Computed values

At the MACE-MPA-0 (machine-learned potential) level, Co7AuIn4 (P2/m) shows a bulk modulus of 137 GPa. At the LDA level, NbS2 (R3m) (at 8 GPa) shows a density of electronic states g(E) within roughly 0.2 eV on either side of the Fermi level of 0.789 states/eV per atom and an average Fermi velocity of 2.846 10⁵ m/s. At the MACE-MPA-0 (machine-learned potential) level, La3Pb (Pm-3m) shows a bulk modulus of 38 GPa. As measured, InN (F-43m) has a highest zone-centre phonon of 457 cm⁻¹ (film, Raman scattering). According to PBE, rock-salt InN (Fm-3m) (remark: without LO-TO splitting) has a top zone-centre optical mode of 253 cm^-1. According to PBEsol, TaWCo6 (P4/mmm) (on the lattice of TaWRu6) has a density of electronic states g(E) within roughly 0.2 eV on either side of the Fermi level of 0.846 states/eV per atom, a spin polarization near the Fermi level of -72.18 % and a maximum atom-resolved spin moment of 0.726 Bohr magnetons. According to r2SCAN, CdZn2Se3 (P3m1) (+1.5% uniaxial strain along [11-20], other dimensions held) has a mean nearest-neighbour distance of 2.492 Å, a distance from cadmium to the closest atom in its first coordination shell of 2.612 Å and a d_max from Cd to its first coordination shell of 2.653 Å. According to PBE, Nb2W5 (C2/m) (+1% uniaxial strain along [100]) has a density of electronic states g(E) within roughly 0.2 eV on either side of the Fermi level of 0.426 states/eV per atom. At the r2SCAN+rVV10 level, In3GaSe3S (P3m1) (+3% biaxial strain in the (0001) plane) shows a calculated band gap of 0.30 eV. At the PBE+D3(BJ) level, Hf2SnPtS8 (P2/m) (-2.4% uniaxial strain along [100], other dimensions held) shows a direction-averaged hole mass mh (harmonic mean) of 0.631 m₀, an E_strain of 6.078 meV atom⁻¹ and a uniaxial stress σ (positive in tension) of -3.805 GPa. At the PBE level, CuAu-ordered InGaSb2 shows an atomic volume of 33.6 Å³/atom. According to Stillinger-Weber (force field), CdZnSeTe (P3m1) (-1.5% biaxial strain in the (10-10) plane) has an E_strain of 4.033 meV atom⁻¹ and an average in-plane stress (tensile positive) of -1.565 GPa. At the r2SCAN+D3(BJ) level, SnC (Fm-3m) (remark: without LO-TO splitting) shows a top zone-centre optical mode of 286 cm^-1. At the PET-OMat-S+D3(BJ) (machine-learned potential) level, Ga5AlP4As2 (Cm) (-4.5% biaxial strain in the (100) plane) shows an E_strain of 36.41 meV atom⁻¹ and an average in-plane stress (tensile positive) of -6.519 GPa. At the HSE06@PBE level, cotunnite-type BaBr2 shows a calculated direct band gap of 5.337 eV. According to PBE, ZrTiSi4 (F222) (+1.2% uniaxial strain along [100]) has a density of electronic states g(E) within roughly 0.2 eV on either side of the Fermi level of 0.358 states/eV per atom, an E_strain of 1.758 meV atom⁻¹ and a uniaxial stress σ (positive in tension) of 3.145 GPa. According to SevenNet-l3i5 (machine-learned potential), Mo2Ru3Co (Cm) has a bulk modulus of 276 GPa. At the PBE level, Sn3SiC4 (P-43m) (-1.2% biaxial strain in the (001) plane) shows a static k value of 13.4. According to PBEsol, GeSnO4 (P-421m) has an atomic volume of 10.8 Å³/atom. At the PBE level, InAlGe (P63/mmc) (at 2 GPa) (remark: doubtful) shows a density of electronic states g(E) within roughly 0.2 eV on either side of the Fermi level of 0.412 states/eV per atom. Measurements on HgTe (F-43m) find a formation enthalpy of -7.6 kcal/mol, or -0.165 eV/atom (298 K). According to r2SCAN, HgTe (F-43m) has an enthalpy of formation of -0.20 eV/atom. At the SevenNet-0 (machine-learned potential) level, ZnBi2TiO6 (P4/mmm) shows an atomic volume of 12.4 Å³/atom. At the MACE-MPA-0 (machine-learned potential) level, NbMoCN (P3m1) shows a frequency of the lowest Γ-point optical mode (negative values denote imaginary frequencies) of 139.5 cm^-1. At the MACE-MPA-0 (machine-learned potential) level, CoPd2Ni (P4/mmm) shows an enthalpy of formation of 0.06 eV/atom. At the PBE level, L12-ordered Fe3Pd shows a density of electronic states g(E) within roughly 0.2 eV on either side of the Fermi level of 1.086 states/eV per atom, an average Fermi velocity of 3.191 10⁵ m/s, a spin polarization near the Fermi level of -67.72 % and a maximum atom-resolved spin moment of 2.699 Bohr magnetons. According to SevenNet-0 (machine-learned potential), HfSiC2 (P63mc) has an enthalpy of formation of -0.24 eV/atom. According to PBEsol, orthorhombic Ca2Si (Pnma) (-3% uniaxial strain along [010]) has a direction-averaged hole mass mh (harmonic mean) of 0.456 m₀, an E_strain of 4.392 meV atom⁻¹ and a uniaxial stress σ (positive in tension) of -1.726 GPa. According to PBE, InGaAl2N4 (Ama2) has an atomic volume of 12.1 Å³/atom. At the HSE06 level, CdIn2Se2Te2 (C2) shows a calculated direct band gap of 1.270 eV. According to PBE0@PBE, Li6SiMoO8 (Pm) (+1.5% biaxial strain in the (001) plane) has a calculated direct band gap of 5.443 eV. Measurements on Re (P63/mmc) find a volume of 14.71 Å³/atom (diffraction). According to WC, hcp Re (P6_3/mmc) has an atomic volume of 14.7 Å³/atom. Measurements on HgSe (F-43m) find a Poisson's ratio of 0.361 (isotropic average of measured elastic constants) and a Debye temperature of 151 K (from elastic constants, 10 MHz pulse-echo elastic constants). According to PBE, wurtzite HgSe (P63mc) (remark: doubtful) has an elastic constant C44 of 10.95 GPa, a polycrystalline Poisson's ratio ν (Hill average) of 0.366, a polycrystalline longitudinal elastic wave velocity vl of 2.796 km/s, an aggregate shear-wave velocity VS of 1.284 km/s and a Debye temperature ΘD from the average sound velocity of 137.3 K. According to PBEsol, TaNbSi2C4 (P3m1) (P3m1 order with 10% unlike pairs) has a mass density of 6.470 g/cm^3, a mean nearest-neighbour distance of 1.962 Å, a unit cell dimension a of 3.208 Å and a cell parameter along the c axis of 21.77 Å.